{"formula": "(100) La6ZnIn surface", "sg": "I4/mmm", "case": "5.3 Å thick film", "xc": "DFT-HSE06", "WF [eV]": 2.92}
{"formula": "Al2InGaP3Sb", "sg": "Amm2", "xc": "DFT-r2SCAN", "ΔE_f [eV/atom]": -0.47}
{"formula": "AgAl", "sg": "Fd-3m", "case": "(001) surface, 4.0 Å film", "xc": "DFT-PBEsol", "E_surf [J/m^2]": 1.17}
{"formula": "CaPd3S4", "sg": "Pm-3n", "case": "neutral Pd vacancy defect, 32-atom supercell", "xc": "DFT-HSE06", "calculated widest band gap in the vicinity of the Fermi level [eV]": 0.358, "calculated HOMO-LUMO energy gap ΔE_HL [eV]": 0.000}
{"formula": "TiV5W2", "sg": "I4/mmm", "case": "Ti-site Ta, 1 in every 4 substituted", "xc": "DFT (LDA)", "remark": "doubtful: it includes the strain energy of another functional's geometry", "substitution energy [eV]": -0.03}
{"formula": "Ti3Pd", "sg": "Pm-3n", "xc": "BEEF-vdW", "DOS within ~0.4 eV of E_F [states/eV per atom]": 1.372}
{"formula": "Co3Al4", "sg": "R3m", "xc": "DFT-r2SCAN", "remark": "doubtful", "volume per atom [Å3/atom]": 13.1}
{"formula": "PuAs", "sg": "Fm-3m", "experimental value": "ordered moment = 0.67 μB (for Pu)", "xc": "r2SCAN-L", "DOS within ~0.2 eV of E_F [states/eV per atom]": 1.844, "mean carrier speed at the Fermi energy [10⁵ m/s]": 1.147, "spin polarization P close to the Fermi level [%]": 96.79, "highest spin magnetic moment among all atomic sites [μB]": 4.947}
{"formula": "MgMn2Cl6", "sg": "C2/m", "xc": "r2SCAN+rVV10", "remark": "not the ground state", "CBM effective mass [m_e]": 1.57}
{"formula": "Sc4PdGa3", "sg": "P4/mmm", "case": "neutral Sc-on-Ga antisite defect (site 2 of 2), 32-atom supercell", "xc": "DFT-r2SCAN", "DOS within ~0.4 eV of E_F [states/eV per atom]": 0.680}
{"formula": "TlNbOBr4", "sg": "C2", "xc": "HSEsol", "calculated energy band gap [eV]": 1.74}
{"formula": "EuZn2Sb2", "sg": "P-3m1", "case": "Zn-site Cu, 1 in every 12, with -2% equibiaxial strain parallel to (0001) in the ordered crystal's frame", "xc": "DFT-PBEsol", "lattice parameter a [Å]": 4.388, "unit cell dimension c [Å]": 7.374, "average bond length at the dopant site (4 nearest neighbors) [Å]": 2.635, "change in cell volume per atom [%]": -0.253}
{"formula": "(11-20) Sr2TeBr2 surface", "sg": "P-3m1", "case": "9.5 Å thick film", "xc": "TASK", "electron affinity [eV]": 0.68}
{"formula": "NaLiMgTe2", "sg": "Cm", "xc": "PET-MAD-S 1.6+D3(BJ) (machine-learned potential)", "volume per atom [Å3/atom]": 27.1}
{"formula": "Hf3Ta3NbC7", "sg": "P1", "xc": "DFT-HSE06", "DOS within ~0.4 eV of E_F [states/eV per atom]": 0.223}
{"formula": "Cd3SnTe4", "sg": "I-42m", "case": "neutral Cd vacancy defect (site 2 of 2), 32-atom simulation cell, with respect to the elemental phases", "xc": "vdW-DF2", "remark": "doubtful", "E_f [eV]": 1.02}
{"formula": "orthorhombic KNbO3", "case": "O-site C (6-fold site), 1 in every 18 substituted", "xc": "DFT-r2SCAN", "total magnetic moment per cell [μB]": 2}
{"formula": "LaYTa2O8", "sg": "C2", "xc": "SOGGA11", "ΔE_f [eV/atom]": -2.88}
{"formula": "(010) TiSiGe surface", "sg": "Fdd2", "case": "6.5 Å thick film", "xc": "WC", "remark": "doubtful: it includes the strain energy of another functional's geometry", "E_surf [J/m^2]": 1.97}
{"formula": "(100) Ti2Mo3Si4 surface", "sg": "P21/c", "case": "12.3 Å thick film", "xc": "DFT-PBEsol", "WF [eV]": 4.75}
{"formula": "(11-20) MgPb3SnS5 surface", "sg": "R3m", "case": "6.1 Å thick film", "xc": "DFT-PBEsol", "calculated E_g^dir [eV]": 0.603}
{"formula": "(100) La2AlSi surface", "sg": "P21/m", "case": "17.5 Å thick film", "xc": "r2SCAN+D4", "DOS within ~0.2 eV of E_F [states/eV per atom]": 1.016}
{"formula": "MnCu4In", "sg": "P63mc", "case": "(10-10) surface, 12.7 Å film", "xc": "HSE12", "WF [eV]": 4.36}
{"formula": "SrLa4", "sg": "I4/mmm", "case": "(110) surface, 7.8 Å film", "xc": "r2SCAN+D3(BJ)+SOC", "remark": "doubtful: it includes the strain energy of another functional's geometry", "E_surf [J/m^2]": 0.73}
{"formula": "Sc2InN3", "sg": "P2/m", "case": "In-site Ge, 1 in every 4 substituted", "xc": "r2SCAN+D3(BJ)", "substitution energy [eV]": 1.44}
{"formula": "Cs2TlH3F6", "sg": "C2/m", "xc": "rev-vdW-DF2", "remark": "doubtful", "CBM effective mass [m_e]": 2.99}
{"formula": "(100) Ti2NbCN2 surface", "sg": "I4mm", "case": "6.1 Å thick film", "xc": "BLYP", "WF [eV]": 2.83}
{"formula": "Ti2CrGa2", "sg": "P4/mbm", "xc": "AM05", "net magnetization [μ_B/atom]": 0.28}
{"formula": "Y6P3TeSe2", "sg": "P-1", "case": "Se-site S, 1 in every 6 substituted", "xc": "DFT-HSE06", "remark": "doubtful: it includes the strain energy of another functional's geometry", "substitution energy [eV]": -0.17}
{"formula": "(11-20) CsErS2 surface", "sg": "R-3m", "case": "4.0 Å thick film", "xc": "TASK", "net magnetization [μ_B/atom]": 0.75}
{"formula": "CaV2O6", "sg": "C2/m", "case": "vanadium-site Ta, 1 in every 6 substituted", "xc": "DFT-HSE06", "remark": "doubtful: the cell isn't fully relaxed", "calculated widest band gap in the vicinity of the Fermi level [eV]": 4.535, "calculated HOMO-LUMO energy gap ΔE_HL [eV]": 4.535}
{"formula": "rhombohedral Al4C3", "case": "Al-site Mn (site 2 of 2), 1 in every 16 substituted", "xc": "DFT-PBEsol", "total magnetic moment per cell [μB]": 4, "highest spin magnetic moment among all atomic sites [μB]": 3.345}